WC-type niobium(III) nitride was studied in PBEsol, where its c-axis resistivity–mean free path product equals 78.79 10⁻¹⁶ Ω m².
Within LDA, tetragonal ordered Cd0.5Zn0.5Te (space group P-4m2) is found to have an elastic stiffness constant C33 of 69.54 GPa, an elastic stiffness constant C44 of 27.53 GPa, a Poisson's ratio (Voigt–Reuss–Hill average) of 0.326, a speed of sound (longitudinal, polycrystalline) of 3.584 km s⁻¹, a vt (polycrystal) of 1.822 km s⁻¹ and an elastic Debye temperature θD of 196.7 K.
hexagonal CsNaBeF4 (space group P6_3) was studied in r2SCAN, where its mass density equals 3.212 g/cm³, its unit-cell edge length c equals 9.373 Å and its ⟨dNN⟩ (Cs site, 9-fold coordination) equals 3.125 Å.
orthorhombic ordered Mg0.5Zn0.5F2 (space group Cmmm) (+1.6% strain along [010], no Poisson relaxation) was studied in LDA (remark: without LO-TO splitting), where its maximum zone-center phonon frequency (no LO-TO splitting) equals 523 cm⁻¹.
Within PBE+D3(BJ), CdZnO2 (space group P3m1) (-0.5% biaxial strain in the (0001) plane) is found to have a cell volume per atom of 14.1 Å^3/atom.
Within LDA, tetragonal TiMoCoAl5 (space group P4/mmm) (+1.5% strain along [100], no Poisson relaxation) is found to have a calculated band gap Eg of 0.00 eV.
Within PBE, Hf2ZrTiO8 (space group I-42m) is found to have a cell volume per atom of 11.2 Å^3/atom.
Within r2SCAN, orthorhombic TiPtSiGe (space group Pmn2_1) (uniaxial strain ε = +2% along [100]) is found to have a cell parameter a of 3.670 Å, a unit-cell parameter b of 5.539 Å, a unit-cell edge length c of 6.310 Å, a mass density of 8.897 g/cm³, a nearest-neighbor distance averaged over all atoms of 2.554 Å and a shortest Ge–X distance (X in the first shell) of 2.560 Å.
Na2ZnGeO4 (space group Pmm2) was studied in revPBE, where its cell volume per atom equals 11.3 Å^3/atom. Measurements on Na2ZnGeO4 (Pc) find a volume of 13.26 Å³/atom (diffraction).
hexagonal Au4In (space group P-6m2) was studied in r2SCAN, where its calculated band gap Eg equals 0.00 eV.
wurtzite indium monoarsenide was studied in PBE (remark: doubtful), where its elastic stiffness constant C44 equals 19.94 GPa, its Poisson's ratio (Voigt–Reuss–Hill average) equals 0.291, its Vickers hardness (empirical model) equals 3.550 GPa, its speed of sound (longitudinal, polycrystalline) equals 3.872 km s⁻¹, its vt (polycrystal) equals 2.103 km s⁻¹ and its elastic Debye temperature θD equals 225.8 K. Experiment gives InAs (F-43m) a Poisson's ratio of 0.3, a Knoop hardness of 381 kgf/mm² (300 K), a longitudinal speed of sound of 4.28 km/s and a transverse speed of sound of 2.35 km/s. Experiment gives InAs (sphalerite, F-43m) a Debye temperature of 249 K (0 K).
ZrS2 (space group P21/c) was studied in GFN1-xTB (tight binding), where its calculated band gap Eg equals 0.75 eV. Experimentally, ZrS2 (1T, P-3m1) has a band gap of 1.7 eV.
Within SevenNet-l3i5 (machine-learned potential), rhombohedral ZrTi4V2N7 (space group R3m) is found to have a cell volume per atom of 9.7 Å^3/atom.
Within PBEsol, InGaAlP3 (space group P3m1) (+3% biaxial strain in the (0001) plane, other dimensions held) is found to have a nearest-neighbor distance averaged over all atoms of 2.417 Å, a shortest P–X distance (X in the first shell) of 2.370 Å and a first-shell P bond distance (max.) of 2.576 Å.
trigonal ordered Hf1.5Zr0.5NbN3 (space group P3m1) (biaxial ε∥ = -3%, (0001) plane) was studied in PBE, where its strain perpendicular to the (0001) plane equals 2.997 %.
Within PBE, tetragonal Sr2BiTaO6 (space group P4/mmm) is found to have an electronic DOS in a window of about ±0.2 eV centered on the Fermi energy of 0.096 states/eV per atom.
Within TPSS, tetragonal ordered Ta0.5Nb0.5Ru3 (space group P4/mmm) (+1.2% shear, axes [001] and [110]) is found to have an electronic DOS in a window of about ±0.2 eV centered on the Fermi energy of 1.148 states/eV per atom.
Within PBE, monoclinic Co3NiSb3As5 (space group Pm) is found to have a mass density of 7.588 g/cm³, a nearest-neighbor distance averaged over all atoms of 2.404 Å, a cell parameter a of 5.155 Å, a unit-cell parameter b of 3.403 Å, a unit-cell edge length c of 12.17 Å and a cell angle beta (conventional cell) of 90.72 °.
monoclinic HfZr2WC4 (space group Cm) (uniaxial strain ε = -0.5% along [001]) was studied in PBEsol, where its first-shell C bond distance (max.) equals 2.331 Å and its ⟨ε⊥⟩ equals 0.116 %.
VOCl (space group Pmmn) (-0.8% biaxial strain in the (001) plane) was studied in r2SCAN+D3(BJ), where its total magnetic moment per atom equals 0.67 μ_B/atom.
monoclinic In5ScN6 (space group Cm) was studied in PET-OMAD-S (machine-learned potential), where its arithmetic mean of the Voigt and Reuss shear moduli equals 47.21 GPa and its Hill-averaged Young's modulus equals 126.6 GPa.
Within PBEsol, rhombohedral HgSnN2 (space group R3m) (uniaxial strain ε = -1.2% along [11-20]) is found to have a cell volume per atom of 16.2 Å^3/atom.
Li8GeO6 (space group R-3) (+0.8% biaxial strain in the (0001) plane) was studied in PBEsol (remark: doubtful), where its directional harmonic mean hole mass ⟨1/mh*⟩⁻¹ equals 1.374 m₀.
monoclinic ZnSnO3 (zinc tin trioxide) (space group C2/m) was studied in PBEsol, where its calculated band gap Eg equals 1.39 eV. In experiments on ZnSnO3 (R-3), the band gap is 3.7 eV (powder, optical absorption).